Computed values

In₂AlNAs₂ (P3m1), (112̄0) slab, 3.9 Å film by DFT-PBEsol -> VBM depth below vacuum 5.4 eV
MgBeZnTe₃ (P3m1), (112̄0) slab, 10.6 Å film by r²SCAN+D3(BJ) -> VBM depth below vacuum 5.6 eV
CdSnAsSb (Cc), (010) slab, 9.0 Å film by r²SCAN+D3(BJ)-ATM -> VBM depth below vacuum 5.0 eV
NaLi₂AsO₄ (Pmn2₁), (010) slab, 10.4 Å film by TM -> VBM depth below vacuum 6.2 eV
ScVO₄ (P2/c), (010) slab, 10.4 Å film by DFT-PBEsol -> VBM depth below vacuum 7.6 eV
3R-WS2 (R3m), sheet, 1 layer by HSE06+D3(BJ) -> VBM depth below vacuum 6.1 eV [measured: WS2 (R3m): ionisation energy = 5.74 eV (film, 1 layer)]
MgAcReO₆ (P312), (112̄0) slab, 5.2 Å film by HSEsol -> VBM depth below vacuum 7.2 eV
HfSn₄SSe₉, freestanding sheet by HISS (remark: doubtful) -> VBM depth below vacuum 6.8 eV
VSiO₃ (C2/c), (001) slab, 5.0 Å film by DFT-HSE06 (remark: not the ground state) -> VBM depth below vacuum 5.5 eV
Sr₂GeO₄ (P2₁/m), (010) slab, 14.6 Å film by DFT-PBEsol -> VBM depth below vacuum 5.9 eV
RbKC₂ (Pnma), (010) slab, 5.7 Å film by DFT-r2SCAN -> VBM depth below vacuum 3.4 eV
RbIn₄I₅ (I4/m), (100) slab, 10.9 Å film by r²SCAN+SOC -> VBM depth below vacuum 4.9 eV
BaMgH₄ (Cmcm), (110) slab, 3.9 Å film by HISS -> VBM depth below vacuum 5.6 eV
CaSnO₃, (110) thin film, about 12 Å thick (on the ordered crystal's own axes), with Pb for the outermost Ca by MS1 -> VBM depth below vacuum 5.9 eV
double perovskite CaHe₂ZrF₆, (110) slab, 9.0 Å film by DFT-PBEsol -> VBM depth below vacuum 8.3 eV
RbCo₂Se₂ (I4/mmm), (101) slab, 7.4 Å film by DFT-HSE06 (remark: doubtful) -> VBM depth below vacuum 3.7 eV